First-principles data

According to r²SCAN+D3(BJ), 1T'-WTe2 (P21/m) has a volume per atom of 26.1 Å^3/atom.

According to PET-OMat-S (machine-learned potential), Ti5Mn4Fe (P4/mmm) has a bulk elastic modulus of 159 GPa.

According to DFT (r2SCAN), the (010) face of orthorhombic FeCo6Ga5 intermetallic (No. 65) (6.0 Å thick film) has a magnetic moment per atom of 0.71 μ_B/atom.

According to DFT (PBEsol), the (110) face of tetragonal ScHfAu4 intermetallic (No. 123) (5.0 Å thick film) has a N(E) within ~0.2 eV of E_F of 0.660 states/eV per atom.

At the hybrid DFT (HSE06) level, the (100) surface of Mg2C3 (C2/m) (18.6 Å film) shows a calculated band gap of 1.54 eV.

According to evGW0@r²SCAN, rhombohedral calcium tin oxide CaSnO3 (No. 148) has a calculated widest gap in the density of states around E_F of 5.377 eV and a calculated energy gap between occupied and unoccupied states of 5.377 eV. In the lab, it shows a band gap of 4.4 eV (powder, optical absorption).

At the DFT (LDA) level, a neutral Mo vacancy in Ti3Mo3Ge2Si (P31m) (27-atom cell) shows a N(E) within ~0.4 eV of E_F of 0.756 states/eV per atom.

According to DFT (PBEsol), Pb_K in triclinic potassium gold manganese bromide K2AuMnBr6 (No. 2) (1 out of 6) has a calculated widest gap in the density of states around E_F of 0.394 eV and a calculated energy gap between occupied and unoccupied states of 0.000 eV.

At the DFT (PBEsol) level, Ti_Mn in rhombohedral Hf2CrMn3 intermetallic (No. 166) (1 out of 12) shows a N(E) within ~0.4 eV of E_F of 1.014 states/eV per atom, a spin polarization ratio near the Fermi energy of 15.84 %, a net spin magnetization integrated over the cell of 4.566 μB and a maximum site-projected spin moment of 0.780 μB.

At the PET-OMAD-S (machine-learned potential) level, the (110) face of tetragonal Mg3HfAu4 intermetallic (No. 123) (6.9 Å thick film) shows a specific surface energy of 1.05 J m⁻².

At the TPSS level, orthorhombic barium lanthanum silicide BaLaSi2 (No. 63) shows a calculated band gap of 0.00 eV.

According to SOGGA, Se_As (site 1 of 2) in tetragonal In8N3As5 (No. 119) (1 out of 10) has a substitutional energy of -1.00 eV.

At the HISS level, Ag_Pd (site 2 of 2) in monoclinic yttrium palladium phosphide YPd4P2 (No. 12) (1 out of 16) shows a N(E) within ~0.4 eV of E_F of 0.281 states/eV per atom.

According to hybrid DFT (HSE06), triclinic tantalum molybdenum carbide Ta5MoC5 (No. 1) has a calculated band gap of 0.00 eV.

According to MACE-MPA-0 (machine-learned potential), Pb_Fe in L10 NiFe (1 out of 16) has a substitutional energy of 1.73 eV.

At the r²SCAN+rVV10 level, Mo2Sn2Se5S3 (Pm) shows a N(E) within ~0.4 eV of E_F of 0.358 states/eV per atom and a MoSnS4–MoSnSe4 mixing energy (Pmmn endmembers as reference) of -1.389 meV/atom.

According to HISS, VPd2 (C2/m) has a calculated band gap of 0.00 eV.

At the hybrid DFT (HSE06) level, SnZrO3 (R-3) (remark: doubtful: it includes the strain energy of another functional's geometry) shows a ΔH_f of -2.59 eV per atom.

According to HSEsol, O_C in tetragonal Nb8CN4 (No. 123) (1 out of 4) has a N(E) within ~0.4 eV of E_F of 0.473 states/eV per atom.

At the HSE06+D3(BJ) level, HfSSe (P21/m) shows a calculated lowest direct band-gap energy E_dir of 1.509 eV and a 50th-percentile optical transition energy of 5.064 eV.

At the MN12-SX level, monoclinic magnesium gallium aluminum nitride Mg3GaAlN4 (No. 9) shows a calculated widest gap in the density of states around E_F of 3.513 eV and a calculated energy gap between occupied and unoccupied states of 3.513 eV.

At the BEEF-vdW level, the (100) face of orthorhombic TaRh2 intermetallic (No. 65) (7.8 Å thick film) shows a N(E) within ~0.2 eV of E_F of 0.862 states/eV per atom.

According to OFR2, Te_Se (site 1 of 3) in triclinic SnGeSSe3 (No. 2) (1 out of 12) has a calculated energy gap between occupied and unoccupied states of 0.000 eV.

According to DFT (r2SCAN), a (10-10) film of Y3PTe2 (about 11 Å thick (on the ordered crystal's own axes)) has a N(E) within ~0.2 eV of E_F of 0.492 states/eV per atom.